Computed values

| Formula | Symmetry | Case | Functional | Remark | Result | observed |
|---|---|---|---|---|---|---|
| Ga₃NSe₃ | No. 189 | at 3 GPa | PET-OMat-S+D3(BJ) (machine-learned potential) | - | average volume per atom 23.2 A^3/atom | - |
| Ta₃Si₅ | No. 47 | - | PET-OMat-S (machine-learned potential) | - | heat of formation -0.21 eV per atom | - |
| Ga₄FeAgSe₈ | No. 5 | +4.5% shear strain between [010] and [100] | DFT-PBE | - | electronic DOS in a window of about ±0.4 eV centered on the Fermi energy 0.360 states/eV per atom; spin polarisation of the electronic states near the Fermi level -5.34 %; highest spin magnetic moment among all atomic sites 3.220 μB; energy relative to the unstrained structure 3.452 meV/atom; tangential stress 0.987 GPa | - |
| AlGaIn₂Sb₄ | No. 156 | +2.4% biaxial strain in the (0001) plane | PET-MAD-S 1.6 (machine-learned potential) | - | energy relative to the unstrained structure 11.40 meV/atom; average in-plane normal stress (+ tensile, − compressive) 2.293 GPa | - |
| GeSn₅ | No. 156 | - | DFT-PBEsol | - | heat of formation 0.03 eV per atom | - |
| ReO3-type tungsten trioxide | - | - | DFT (LDA) | - | polycrystalline shear wave velocity 4.343 km/s; θ_D from the mean sound velocity 603.2 K | WO3 (phase not stated): Debye temperature = 380 K (1 to 55 K, calorimetric, heat capacity) |
| YSc2In2N5 | Imm2 | - | DFT-PBEsol | doubtful: it includes the strain energy of another functional's geometry | heat of formation -1.10 eV per atom | - |
| α-CsPbI3 | Pm-3m | - | DFT (LDA) | doubtful: it includes the strain energy of another functional's geometry | heat of formation -1.24 eV per atom | CsPbI3 (Pnma): formation enthalpy = -538.9 kJ/mol, or -1.117 eV/atom (solution calorimetry in DMSO) |
| BiSnBaNaO₆ | No. 216 | - | HSE03 | - | calculated band gap 0.00 eV | - |
| ordered CuTe₀.₅Se₀.₅ | No. 187 | at 6 GPa | DFT-PBE | - | average volume per atom 21.3 A^3/atom | - |
| AgAuNi₂ | No. 25 | -2% uniaxial strain along [100] | EAM (force field) | - | energy relative to the unstrained structure 2.192 meV/atom; stress along the uniaxial loading direction (positive for tension) -2.527 GPa | - |
| boron thiophosphate (BPS₄) | No. 23 | +3.6% biaxial strain in the (001) plane | r2SCAN+D3(BJ) | doubtful | energy relative to the unstrained structure 14.92 meV/atom | - |